Calculated properties

- orthorhombic NbCu$_{2}$ (Immm): r²SCAN (remark: without LO-TO splitting) highest-frequency Γ mode without LO–TO splitting 231 cm^-1
- monoclinic CdHgSTe (Cm), +3.6% shear deformation between [010] and [001]: r²SCAN energy difference ΔE with respect to the unstrained lattice 1.877 meV/atom, shearing stress 0.559 GPa
- tetragonal Sb$_{2}$O$_{2}$Se (I4/mmm): MACE-MPA-0 (machine-learned potential) (remark: without LO-TO splitting) highest-frequency Γ mode without LO–TO splitting 385 cm^-1
- tetragonal Sr$_{4}$NBiO (I4mm): MACE-MPA-0+D3(BJ) (machine-learned potential) average volume per atom 26.8 Å^3/atom
- trigonal RhPt$_{2}$Al$_{2}$ (P-3m1): PBEsol+DMFT largest persistent d-electron local moment in the paramagnet 0.000 Bohr magnetons, max. d-shell μ$_{inst}$ 1.092 Bohr magnetons, ratio of the quasiparticle effective mass to the band mass 1.040
- monoclinic K$_{2}$LuGaO$_{4}$ (P2/m), in the K$_{2}$LuInO$_{4}$ lattice: DD-RSH-CAM computed bandgap 5.30 eV
- orthorhombic Al$_{2}$Sn$_{2}$Se$_{3}$S (Fmm2), -3% [010] uniaxial strain: r²SCAN (remark: without LO-TO splitting) highest-frequency Γ mode without LO–TO splitting 448 cm^-1
- D019 Fe$_{3}$Sn, (0001) plane strained biaxially by -2.4%: GGA-PBEsol average volume per atom 12.8 Å^3/atom; vs lab value: unstrained Fe3Sn (P63/mmc): volume = 13.98 Å³/atom (diffraction)